When Cu3AgGa2Al2Te8 in No. 5 (+0.8% (001) biaxial strain) is calculated with HSE06, the lattice constant a is 8.647 Å, the lattice constant b is 12.53 Å, the lattice constant c is 8.504 Å, the density is 5.454 g/cm³, the mean distance to the nearest neighbour is 2.627 Å and the shortest distance from Te to its first shell of neighbours is 2.593 Å. When Cs2NaLi2Br5 in P1 is calculated with PBEsol, the lattice constant a is 4.461 Å, the lattice constant b is 8.086 Å, the lattice constant c is 10.06 Å, the density is 3.583 g/cm³, the mean distance to the nearest neighbour is 2.820 Å and the shortest distance from Cs to its first shell of neighbours is 3.492 Å. We ran PBEsol on Mg2Ga in No. 190 (under 4 GPa pressure) (remark: doubtful: the cell's symmetry or starting geometry may have kept it from a lower structure) and found that its lattice constant a is 7.602 Å, its lattice constant c is 6.578 Å, its mean distance to the nearest neighbour is 2.773 Å, its shortest distance from Ga to its first shell of neighbours is 2.703 Å and its longest distance from Ga to its first shell of neighbours is 2.896 Å. Measurements on Mg2Ga (P-62c) at ambient pressure find a = 7.794, c = 6.893 Å (diffraction). We ran r²SCAN on Nb10Ge7 in No. 162 and found that its lattice constant a is 7.805 Å, its lattice constant c is 5.393 Å, its density is 8.390 g/cm³ and its mean distance to the nearest neighbour is 2.624 Å. We ran PBEsol on perovskite KTO and found that its lattice constant a is 3.990 Å, its density is 7.006 g/cm³ and its mean distance to the nearest neighbour is 2.160 Å. As measured, it has a = 3.989 Å (single crystal) and a density of 7.012 g/cm³ (cubic perovskite). When La4AgS7 in C2/m (-1.2% biaxial strain in the (010) plane) is calculated with r²SCAN, the lattice constant a is 15.18 Å, the lattice constant b is 4.940 Å, the lattice constant c is 10.58 Å, the density is 4.936 g/cm³, the mean distance to the nearest neighbour is 2.679 Å and the shortest distance from La to its first shell of neighbours is 2.743 Å. We ran r²SCAN on Ta5Mo in Cmmm and found that its lattice constant a is 4.642 Å, its lattice constant b is 13.98 Å, its lattice constant c is 3.264 Å, its density is 15.68 g/cm³, its mean distance to the nearest neighbour is 2.803 Å and its shortest distance from Mo to its first shell of neighbours is 2.766 Å. We ran r²SCAN on Pb3Si13 in R3m (at 2 GPa) and found that its lattice constant a is 3.986 Å, its lattice constant c is 79.02 Å, its density is 4.522 g/cm³, its mean distance to the nearest neighbour is 2.384 Å, its shortest distance from Si to its first shell of neighbours is 2.316 Å and its longest distance from Si to its first shell of neighbours is 2.635 Å. When Hg3S2Se in No. 186 (under 2 GPa pressure) is calculated with r²SCAN, the lattice constant a is 4.207 Å, the lattice constant c is 20.70 Å, the density is 7.799 g/cm³, the mean distance to the nearest neighbour is 2.562 Å and the mean distance from the Hg site to its 4 nearest neighbours is 2.581 Å. When CsFe2As2 in I4/mmm is calculated with PBEsol, the lattice constant a is 3.698 Å, the lattice constant c is 15.18 Å, the density is 6.312 g/cm³ and the mean distance to the nearest neighbour is 2.560 Å. Experiment gives it a = 3.902, c = 15.14 Å (tetragonal ThCr2Si2 type, single crystal, 300 K, four-circle X-ray diffraction). We ran r²SCAN on Y3InN2 in No. 194 and found that its lattice constant a is 3.504 Å, its lattice constant c is 21.38 Å, its density is 5.983 g/cm³, its mean distance to the nearest neighbour is 2.559 Å, its shortest distance from N to its first shell of neighbours is 2.387 Å and its longest distance from N to its first shell of neighbours is 2.492 Å. When spinel ZnTi2O4 (+2% (111) biaxial strain) is calculated with r²SCAN, the lattice constant a is 8.507 Å, the density is 4.864 g/cm³, the mean distance to the nearest neighbour is 1.994 Å, the shortest distance from O to its first shell of neighbours is 1.970 Å, the longest distance from O to its first shell of neighbours is 2.060 Å and the strain normal to the (111) plane is -2.376 %.